DFT results

## TiSSe, two-dimensional crystal
PBE results
remark: doubtful
electron work function: 5.40 eV

## ordered Mg0.75Zn0.25O in Cmmm, #65
PBE results
V/N: 9.7 A^3/atom

## lanthanum scandium tantalum oxide (La2ScTaO7) in Cmmm, #65
SCAN results
orientationally averaged effective hole mass (harmonic average): 1.329 m_e

## cesium lanthanum iridium oxide (CsLaIrO4) in I4mm, #107
SevenNet-l3i5 (machine-learned potential) results
compression modulus: 112 GPa

## SnC in Fm-3m
LDA results
mean density of states in a window of roughly ±0.2 eV centred on E_F: 0.422 states/eV per atom
average electron speed at the Fermi level: 6.400 10⁵ m/s
Voigt–Reuss–Hill shear modulus: 106.8 GPa
Young's modulus (Voigt–Reuss–Hill average): 260.2 GPa
C11: 262.6 GPa
C12: 99.80 GPa

## Co3O2F4 in Pmn21, #31
RPBE results
remark: not the ground state
maximum local spin moment: 2.577 μ_B

## ideal beta-cristobalite GeO2, using the TiO2 cell parameters
HSEsol results
theoretical band gap E_g: 2.63 eV
measured: unstrained GeO2 (rutile, P42/mnm): band gap 4.68 eV

## PdAu2Sn intermetallic in Fm-3m, #225
SCAN results
remark: doubtful: it includes the strain energy of another functional's geometry
E_f: -0.12 eV atom⁻¹

## RuCoAgAl intermetallic in F-43m, #216
SevenNet-0 (machine-learned potential) results
V/N: 14.5 A^3/atom

## B2NP in R3m, #160, -1.5% (0001) biaxial strain
PBE results
perpendicular strain ε_⊥ along the (0001) normal: 0.367 %

## sodium lithium fluoride (NaLi2F3) in I4/mmm, #139
SevenNet-l3i5 (machine-learned potential) results
Voigt–Reuss–Hill shear modulus: 32.47 GPa
Young's modulus (Voigt–Reuss–Hill average): 81.18 GPa
C11: 98.48 GPa
C12: 31.62 GPa
C13: 31.93 GPa
C33: 99.07 GPa

## tantalum tin sulfide (TaSn4S10) in P-3m1, #164, ε_[1-100] = -1.6%, uniaxial
rVV10 results
⟨ε_⊥⟩: 0.457 %

## GaInNSb in R3m, #160
PBEsol results
V/N: 21.4 A^3/atom

## ScAg2In in Fm-3m, on the lattice of ScAg2Al
revPBE results
theoretical band gap E_g: 0.00 eV

## Li4TeO5 in P-1, -1.5% biaxial strain in the (010) plane
MACE-MPA-0 (machine-learned potential) results
V/N: 9.4 A^3/atom
measured: unstrained Li4TeO5 (P-1): volume 9.12 Å³/atom (diffraction)

## ordered ZnHf0.5Ti0.5O3 in C2/m, #12
PBE results
⟨d⟩ from the Hf site to its 6 NNs: 2.095 angstrom

## Ag2S in Cmcm, -1.6% biaxial strain in the (001) plane
PBEsol results
V/N: 19.3 A^3/atom
measured: unstrained Ag2S (P21/c): volume 18.90 Å³/atom (diffraction)

## LuInGaAlO6 in Cm, +2.4% uniaxial strain along [010], other dimensions held
PBE results
strain energy: 3.966 meV per atom
tension-positive uniaxial stress: 4.693 GPa

## tetragonal Nb5Ge3, -3% (110) biaxial strain
PBE results
lattice parameter a: 6.681 angstrom
lattice constant c: 11.70 angstrom
density: 8.694 g/cm³
average nearest-neighbor distance ⟨d_NN⟩: 2.601 angstrom
minimum distance from Ge to its nearest neighbors: 2.513 angstrom
maximum first-shell Ge–neighbour separation r_max: 2.925 angstrom
measured: unstrained Nb5Ge3 (W5Si3 type, I4/mcm): a = 10.14, c = 5.15 Å (phase composition given as NbGe0.54), density 8.55 g/cm³ (X-ray density)

## hafnium palladium nickel silicide (HfPd2NiSi4) in Pm, #6
r2SCAN results
mean density of states in a window of roughly ±0.2 eV centred on E_F: 0.457 states/eV per atom

## calcium magnesium hydride (CaMg3H8) in Immm, #71
PBEsol results
theoretical direct gap E_g,dir: 3.170 eV

## ZnCdAsBr in R3m, #160
PBEsol+D3 results
E_f: -0.24 eV atom⁻¹

## zinc-blende Si0.5Ge0.5
Tersoff (force field) results
Voigt–Reuss–Hill shear modulus: 56.96 GPa
Young's modulus (Voigt–Reuss–Hill average): 140.1 GPa
energy relative to the Imm2 phase: 1.27 meV per atom
polycrystalline Poisson's ratio ν (Hill average): 0.230
H_V (empirical estimate): 8.601 GPa
longitudinal sound velocity v_l (polycrystalline): 6.424 km/s

## Ru3ZrSi2Ge2 in Pm, #6
PBE results
V/N: 16.0 A^3/atom